Calculated properties

PtRhRu$_2$ (P2/m) by MS-PBEl (remark: doubtful: the average over energy may be far from the value at the Fermi level itself, and can even change the other way) => density of states N(E) averaged over approximately E$_F$ ± 0.2 eV 1.157 states/eV per atom
NbPt3 (Pm-3m) by DFT (PBEsol) => mean atomic volume 15 A^3/atom; vs measured: NbPt3 (P21/m): volume = 15.35 Å³/atom (diffraction)
PdRb$_2$ClF$_2$Br (Amm2) by TASK (remark: doubtful) => m$_e$* 1.35 m_e
germanium carbide (GeC) (P4$_2$/mnm) by DFT-LDA => calculated VBM–CBM gap 2.1 eV